Simulation summary

Compound & Symmetry & Case & Theory & Remark & Volume [Å³/atom] & experiment \\
\hline
tetragonal La2 Ni1 Sb4 Zn1 & P$\bar{4}$m2 & at 4 GPa & GGA-PBEsol & - & 22.9 & - \\
orthorhombic PtSi & - & -4.5% biaxial strain in the (001) plane & PET-OMat-S (machine-learned potential) & - & 14.7 & unstrained PtSi (Pnma): volume 14.79 Å³/atom (diffraction) \\
simple cubic Sb & - & - & r2SCAN meta-GGA & - & 29.5 & volume 31.55 Å³/atom (diffraction) \\
Li2TaNbO6 & R3 & -0.8% biaxial strain in the (0001) plane & DFT-LDA & - & 10.1 & - \\
tetragonal Ru1 Sn2 & I4/mcm & at 10 GPa & PET-MAD-S 1.6 (machine-learned potential) & - & 18.1 & Ru1 Sn2 (I4/mcm) at ambient pressure: volume 19.37 Å³/atom (diffraction) \\
hexagonal Co1 Cu1 In2 & P$\bar{6}$m2 & at 12 GPa & PET-OMat-S (machine-learned potential) & - & 15.4 & - \\
Hf2GeTiO8 & P-4m2 & - & MACE-MPA-0 (machine-learned potential) & - & 10.8 & - \\
rutile GeO$_{2}$ & P4$_{2}$/mnm & -0.5% biaxial strain in the (001) plane & GGA-PBEsol & - & 9.4 & unstrained GeO2 (P42/mnm): volume 9.26 Å³/atom (diffraction) \\
Pt3Cu & Pmmm & at 2.5 GPa & GGA-PBE & - & 14.7 & - \\
tetragonal O4 Ti1 V1 & I$\bar{4}$m2 & - & GGA-PBE & - & 11.3 & - \\
Sc2NF2Br & P-6m2 & - & GGA-PBEsol & - & 14.5 & - \\
W3O8 & Cmmm & +0.75% biaxial strain in the (001) plane & AM05 & - & 11.6 & - \\
zinc-blende CuCl & F-43m & +1.5% uniaxial strain along [110] & GGA-PBE & - & 20.0 & unstrained CuCl (F-43m): volume 19.90 Å³/atom (diffraction) \\
cubic Al1 La2 O6 Ru1 & Fm$\bar{3}$m & - & GGA-PBEsol & - & 11.3 & - \\
orthorhombic Si4 Ti1 W1 Zr2 & Pmm2 & - & r2SCAN meta-GGA & - & 16.6 & - \\
rocksalt MgSe & Fm$\bar{3}$m & - & r2SCAN meta-GGA & - & 20.4 & - \\
tetragonal Co6 Cu1 Fe5 Pt2 & P4mm & - & GGA-PBEsol & - & 11.6 & - \\
Ga2TeSe & P-3m1 & - & optB88-vdW & - & 28.4 & - \\
TiPtSi & F-43m & - & GGA-PBEsol & - & 16.7 & - \\
orthorhombic Mo2 Nb1 S8 W1 & Imm2 & +3% biaxial strain in the (010) plane & PBE+D3(BJ) & - & 18.5 & - \\
monoclinic La4 O4 S3 Te1 & Cm & +0.5% biaxial strain in the (100) plane & PET-MAD-S 1.6 (machine-learned potential) & - & 20.5 & - \\
monoclinic F3 N3 Sb4 & C2/m & - & GGA-PBE & - & 16.8 & - \\
rhombohedral Co4 Ge1 Si3 & R3 & - & SevenNet-l3i5 (machine-learned potential) & - & 11.3 & - \\
CrPb & P63/mmc & - & MACE-MPA-0 (machine-learned potential) & not the ground state; doubtful: it relaxed to a cell whose proportions differ from the given one's by over 8% & 24.1 & - \\